First-principles data

When Al3GaN4 (space group Pm-3m, no. 221) ((001)-plane biaxial strain: +2.25%, cell clamped out of plane) is calculated with GW (G0W0 from PBEsol), the theoretical direct band gap is 3.024 eV. In experiments on Al0.75Ga0.25N (alloy, wurtzite, P63mc), the band gap is 5.25 eV (film, 300 K, deep-UV photoluminescence). When Zr2NTe (space group Pmm2) is calculated with SevenNet-l3i5 (machine-learned potential), the ΔH_f is -0.88 eV atom⁻¹. When InVCSn (space group P3m1, no. 156) (under 2 GPa) is calculated with PBEsol, the electronic density of states near the Fermi level (within about 0.2 eV) is 0.602 states/eV per atom, the spin polarisation in the vicinity of the Fermi level is 14.54 % and the highest spin moment of any atom is 0.228 μ_B. When BaPbSr2Hf4O12 (space group I4/mmm) (+0.5% biaxial strain in the (001) plane) is calculated with r2SCAN, the theoretical E_gap is 4.06 eV. We ran PBEsol on GaAlP2 (space group P-4m2, no. 115) and found that its low-frequency dielectric constant is 11.6. We ran WC on HgAl3 (space group P-6m2, no. 187) (remark: without LO-TO splitting) and found that its highest Γ-point phonon frequency is 326 1/cm. When SrSnO3 (space group P4/mbm, no. 127) is calculated with HSE06@PBE, the theoretical E_gap is 2.82 eV. Experiment gives SrSnO3 (Pnma) an optical gap of 4.1 eV (roughly, an indirect gap, at an unstated temperature). When W6PtAl (space group Pm-3, no. 200) ((001)-plane biaxial strain: +1.5%, cell clamped out of plane) is calculated with PBE, the electronic density of states near the Fermi level (within about 0.2 eV) is 0.450 states/eV per atom, the energy relative to the unstrained structure is 14.54 meV/atom and the mean in-plane normal stress in the tension-positive convention is 9.583 GPa. When Ba3SnTi2O9 (space group Cmmm) is calculated with revTPSS (remark: doubtful: it includes the strain energy of another functional's geometry), the ΔH_f is -2.90 eV atom⁻¹. We ran PBEsol on Ti2SiGe (space group Pmmm) (+1% biaxial strain in the (001) plane, other dimensions held) and found that its theoretical E_gap is 0.00 eV. We ran PBE on CdZnSi (space group P-6m2, no. 187) (under 12 GPa) and found that its lattice parameter a is 4.104 Å, its c-axis lattice parameter is 10.28 Å, its calculated density is 6.841 g/cc, its mean nearest-neighbour (NN) spacing is 2.533 Å, its min. Si–1NN distance is 2.370 Å and its ΔV/V_0 is -14.28 %. We ran PET-MAD-S 1.6 (machine-learned potential) on PbZrO3 (space group Amm2, no. 38) ((100) biaxial strain, ε = -3%) and found that its volume is 14.1 A^3/atom. As measured, unstrained PbZrO3 (Amm2) has a volume of 14.36 Å³/atom (diffraction). When Al3AsSb2 (space group P3m1, no. 156) is calculated with PBE, the ΔH_f is -0.24 eV atom⁻¹. When Hg2GeSe4 (space group I-4) (+1% biaxial strain in the (100) plane) is calculated with r2SCAN, the volume is 27.5 A^3/atom. Experiment gives unstrained Hg2GeSe4 (I-4) a volume of 25.93 Å³/atom (diffraction). We ran rev-vdW-DF2 on HgRuP2 (space group R3m, no. 160) and found that its volume is 21.2 A^3/atom. We ran LDA on Ga2Al3BN6 (space group Cm) (remark: doubtful: it includes the strain energy of another functional's geometry) and found that its ΔH_f is -1.28 eV atom⁻¹. We ran AM05 on Pd2Ni2GeSi3 (space group Pm, no. 6) ((001) biaxial strain, ε = +2%) and found that its volume is 13.8 A^3/atom. When La2PN (space group P4/mmm, no. 123) is calculated with MACE-MPA-0 (machine-learned potential), the bulk elastic modulus is 86 GPa. When Sc7AlN8 (space group R-3m, no. 166) is calculated with PET-OMat-S (machine-learned potential), the G_VRH is 143.5 GPa, the Hill-averaged Young's modulus is 346.8 GPa, the C11 is 399.3 GPa, the C12 is 108.3 GPa, the C13 is 86.27 GPa and the C33 is 426.6 GPa. We ran PBEsol on Nb5As6 (space group P63/mcm, no. 193) and found that its volume is 18.2 A^3/atom. We ran r²SCAN+rVV10 on orthorhombic GeTe and found that its volume is 26.9 A^3/atom. Experiment gives GeTe (Fm-3m) a volume of 27.27 Å³/atom (diffraction). We ran PBE+D3(BJ) on GaNbSe4 (space group P2/m) and found that its ΔH_f is -0.52 eV atom⁻¹. We ran r2SCAN on AgAlSeS (space group I212121, no. 24) and found that its conduction-band effective mass is 0.21 m_0. When PtB (space group P63/mmc) is calculated with LDA+SOC, the electronic density of states near the Fermi level (within about 0.2 eV) is 0.347 states/eV per atom and the Fermi-surface average of v_F is 5.568 10⁵ m/s. We ran HSE06@PBE on ilmenite CdSnO3 (space group R-3) and found that its theoretical direct band gap is 2.788 eV. Experimentally, CdSnO3 (R-3) has a band gap of 3.07 eV (ilmenite). We ran PBE on CdZnSeTe (space group R3m) and found that its volume is 29.4 A^3/atom. We ran PBE on Sr2HfSnO6 (space group I4/m) and found that its theoretical E_gap is 4.26 eV. When LiPbSn (space group P63/mmc, no. 194) is calculated with MACE-MPA-0 (machine-learned potential), the volume is 27.0 A^3/atom. We ran r2SCAN on MgFeO2 (space group R-3m, no. 166) and found that its electronic density of states near the Fermi level (within about 0.2 eV) is 0.436 states/eV per atom, its Fermi-surface average of v_F is 1.974 10⁵ m/s, its spin polarisation in the vicinity of the Fermi level is -100 % and its highest spin moment of any atom is 3.641 μ_B. When willemite-II Si3N4 ((001)-plane biaxial strain: +3%, cell clamped out of plane) is calculated with r²SCAN+rVV10 (remark: doubtful), the conduction-band effective mass is 0.67 m_0. When Si3N4 (amorphous) is measured, the electron mass is 0.5 m_e (film, approximate value). When MgI2 (space group R-3m, no. 166) ((0001) biaxial strain, ε = -2.4%) is calculated with SevenNet-l3i5+D3(BJ) (machine-learned potential), the energy relative to the unstrained structure is 7.400 meV/atom and the mean in-plane normal stress in the tension-positive convention is -1.528 GPa. We ran PBE on ZrTaSi2 (space group R-3m, no. 166) (remark: without LO-TO splitting) and found that its highest Γ-point phonon frequency is 361 1/cm.